We ran rVV10 on C10H4F2O2S in Pnma, no. 62 (under 6 GPa pressure) (remark: doubtful: the result may have an error that comes from the set-up or the analysis) and found that its electron effective mass m* is 2.12 m0.
When MoFeCoGe in F-43m, no. 216 is calculated with MACE-MPA-0 (machine-learned potential), the lowest ω_opt(Γ) (< 0 if imaginary) is 142.8 cm^-1.
When MgSnF6 in R-3, no. 148 (under 10 GPa pressure) is calculated with CHGNet 0.3.0 (machine-learned potential), the average volume per atom is 11.3 A^3/atom.
We ran r2SCAN meta-GGA on Fe5Ir in Amm2, no. 38 (+0.75% shear, axes [100] and [001]) and found that its calculated band gap is 0.00 eV.
When La2AlSi in Amm2, no. 38 is calculated with PET-OMat-S (machine-learned potential), the arithmetic mean of the Voigt and Reuss shear moduli is 32.43 GPa, the E_Hill is 80.55 GPa, the Voigt-Reuss-Hill Poisson ratio ν_VRH is 0.242, the polycrystalline longitudinal sound velocity is 4.341 km/s, the aggregate shear-wave velocity V_S is 2.532 km/s and the Debye temperature from elastic constants is 277.6 K.
We ran PET-OMAD-S (machine-learned potential) on CsRbBi3 in Fmmm, no. 69 and found that its lowest ω_opt(Γ) (< 0 if imaginary) is 21.48 cm^-1.
We ran r2SCAN meta-GGA on Ir4Al5 in P-1, no. 2 and found that its formation energy is -0.69 eV per atom.
We ran HSE06 hybrid DFT on Ni4AgPdSn8 in C2/m, no. 12 (-1% biaxial strain parallel to (001)) and found that its average volume per atom is 19.1 A^3/atom.
When Hf5Ni3 in P4/mmm, no. 123 is calculated with HLE17, the DOS within ~0.2 eV of E_F is 1.045 states/eV per atom.
When Co3Pt in I4/mmm, no. 139 ([001] axis strained by -4.5%, remaining dimensions unchanged) is calculated with DFT (PBEsol), the net magnetization is 1.34 μB per atom.
When Sr2BiTaO6 in Fm-3m, no. 225 (fixed Ba2BiTaO6 cell) is calculated with DFT (PBEsol), the electron effective mass m* is 0.55 m0.
We ran HSE06 hybrid DFT on CrHgTe4 in P2/m, no. 10 and found that its DOS within ~0.4 eV of E_F is 0.321 states/eV per atom and its maximum site-projected spin moment is 3.187 μB.
We ran DFT (PBEsol) on Ga2Al2N3P in R3m, no. 160 (-0.5% biaxial strain parallel to (0001)) and found that its average volume per atom is 12.7 A^3/atom.
When AgAlSiSe4 in I-4, no. 82 is calculated with SevenNet-0 (machine-learned potential), the arithmetic mean of the Voigt and Reuss shear moduli is 15.89 GPa, the E_Hill is 41.09 GPa, the elastic constant C11 is 48.24 GPa, the elastic constant C12 is 21.40 GPa, the elastic constant C13 is 27.90 GPa and the elastic constant C33 is 47.74 GPa.
When CaSiN2 in I-42d, no. 122 is calculated with DFT (PBEsol) (remark: without LO-TO splitting), the maximum zone-center phonon frequency (no LO-TO splitting) is 898 cm^-1.
We ran SCAN+rVV10 on Co7Ge in Fm-3m, no. 225 and found that its DOS within ~0.2 eV of E_F is 0.484 states/eV per atom, its spin polarization ratio near the Fermi energy is -16.44 % and its maximum site-projected spin moment is 1.655 μB.
We ran HSE06 hybrid DFT on PbMg2SeTe2 in P3m1, no. 156 (under 2 GPa pressure) and found that its calculated band gap is 1.07 eV.
We ran DFT (PBEsol) on HfNb3N4 in C2/m, no. 12 and found that its calculated band gap is 0.00 eV.
When tetragonal BiOBr in P4/nmm is calculated with r2SCAN+D3(BJ), the orientationally averaged effective hole mass (harmonic average) is 0.987 m0.
We ran DFT (PBEsol) on FeTi2S4 in C2/m (at 2 GPa) and found that its lattice parameter a is 12.17 Å, its unit cell dimension b is 3.304 Å, its unit cell dimension c is 5.634 Å, its crystallographic density D_x is 4.598 g/cm^3, its average nearest-neighbor distance is 2.285 Å and its mean bond length between the Fe site and its 6 nearest neighbours is 2.248 Å. In experiments on FeTi2S4 (C2/m), a = 12.943, b = 3.437, c = 5.953 Å (powder, on the paper's own axes). In experiments on FeTi2S4 (heideite, C2/m) at ambient pressure, the density is 3.95 g/cm³.
We ran HSE06+D3 on GeCl3 in R-3, no. 148 (under 2 GPa pressure) and found that its strong-absorption edge at α = 10 × 10⁴ cm⁻¹ is 5.029 eV, its optical reflectivity at a wavelength of 589 nm is 8.442 %, its refractive index at 589 nm is 1.819, its k (589 nm) is 0.000, its refractive index at 193 nm is 2.356 and its k (193 nm) is 0.160.
When CuCoVO4 in Cmcm, no. 63 is calculated with PBE+U, the net magnetization is 0.00 μB per atom.
We ran DFT (PBEsol) on PuAl2 in P6/mmm, no. 191 (remark: not the ground state; doubtful) and found that its DOS within ~0.2 eV of E_F is 1.576 states/eV per atom.
When Ca6In2O in Fm-3m, no. 225 (under biaxial strain of +2% in the (110) plane, other dimensions fixed) is calculated with PBEsol+D3(BJ), the DOS within ~0.2 eV of E_F is 1.060 states/eV per atom.
When In6Al2Sb3As5 in R3m is calculated with r2SCAN meta-GGA, the average volume per atom is 29.5 A^3/atom.
When BaYMn4P4 in P4/mmm, no. 123 is calculated with r2SCAN meta-GGA, the net magnetization is 0.83 μB per atom.
We ran HSE06 hybrid DFT on LaNbO4 in I41/amd and found that its bulk modulus K is 117 GPa. As measured, LaNbO4 (C2/c) has a bulk modulus of 111 GPa (high-pressure study to 3.3 GPa).
We ran r2SCAN+rVV10 on CaCrBr6 in R-3, no. 148 and found that its net magnetization is 0.25 μB per atom.
When In3GaBSb5 in R3m, no. 160 is calculated with DFT (PBEsol), the DOS within ~0.2 eV of E_F is 0.091 states/eV per atom.
We ran rev-vdW-DF2 on Mo3ZrS7Te in Pm, no. 6 and found that its formation energy is -0.99 eV per atom.
We ran DFT-LDA on α-V2O5 (+3% shear, axes [001] and [010]) and found that its calculated band gap is 1.60 eV. Experimentally, unstrained V2O5 (Pmmn) has a band gap of 2.3 eV.
We ran DFT (PBEsol) on Zn2AlPN4 in I-4, no. 82 and found that its lowest ω_opt(Γ) (< 0 if imaginary) is 175.3 cm^-1, its mean clamped-ion dielectric constant is 5.206, its long-wavelength index of refraction (isotropic average) is 2.282 and its birefringence n_∥ − n_⊥ relative to the optic axis is -0.039.